* NiCo2S4 in Fd-3m: DFT-PBE density of states within about 0.4 eV of the Fermi level 0.534 states/eV per atom
* β-Sn in I41/amd: rVV10 density of states within about 0.4 eV of the Fermi level 0.537 states/eV per atom
* trigonal ordered TiSe1.5Te0.5 in P-3m1, in the Hf2Se3Te lattice: rSCAN (remark: doubtful) density of states within about 0.4 eV of the Fermi level 0.330 states/eV per atom
* FeI2 in P-3m1, -1.5% biaxial strain in the (0001) plane: DFT (LDA) density of states within about 0.4 eV of the Fermi level 1.256 states/eV per atom, largest spin moment on one atom 3.225 μB [experiment: unstrained FeI2 (P-3m1): ordered moment = 3.7 μB (for Fe)]
* monoclinic NaLiTaO2 in Cm: rSCAN density of states within about 0.4 eV of the Fermi level 0.264 states/eV per atom
* trigonal CoPd3Cu2Sn6 in P-3m1, in the CoAu3Cu2Sn6 lattice: DFT-PBE density of states within about 0.4 eV of the Fermi level 0.545 states/eV per atom
* orthorhombic ReCrO4 in Immm, uniaxial [001] strain of +2.25%, laterally clamped: DFT-PBE density of states within about 0.4 eV of the Fermi level 0.348 states/eV per atom, largest spin moment on one atom 2.498 μB, energy relative to the unstrained cell 5.774 meV/atom, uniaxial stress, positive in tension 8.182 GPa [experiment: unstrained ReCrO4 (C2/m): ordered moment = 1.91 μB (for Cr, 2 K, neutron powder diffraction)]
* trigonal Ge2InBiTe5 in P-3m1: DFT-r2SCAN density of states within about 0.4 eV of the Fermi level 0.188 states/eV per atom
* monoclinic EuSrO2 in P2/m: DFT (LDA) density of states within about 0.4 eV of the Fermi level 0.603 states/eV per atom, spin polarisation near the Fermi level 78.63 %, largest spin moment on one atom 6.694 μB
* MoRu2IrO8 in Cmm2: DFT-PBE density of states within about 0.4 eV of the Fermi level 0.466 states/eV per atom
* CsNaCd8Bi6 in Pmmm: DFT-PBEsol density of states within about 0.4 eV of the Fermi level 0.290 states/eV per atom
* monoclinic TiPt3SSe7 in Pm: PBE+D3(BJ) (remark: doubtful: it relaxed to a cell whose proportions differ from the given one's by over 8%) density of states within about 0.4 eV of the Fermi level 0.260 states/eV per atom